We ran DFT-LDA on Ag2BrCu2P [P4mm, #99] (in the unit cell of Ag2Cu2PCl) and found that its theoretical band-gap energy is 0.00 eV.

When Cu5Ir [R-3m, #166] (P = 6 GPa) is calculated with optB86b-vdW, the theoretical band-gap energy is 0.00 eV.

When NbRu4TaTi2 [P4/mmm, #123] (uniaxial [110] strain of +1%) is calculated with GGA-PBE, the theoretical band-gap energy is 0.00 eV.

In the lab, Ba2N (R-3m) shows a band gap of 0 eV (metallic, no gap). When Ba2N [R-3m, #166] is calculated with revPBE, the theoretical band-gap energy is 0.00 eV.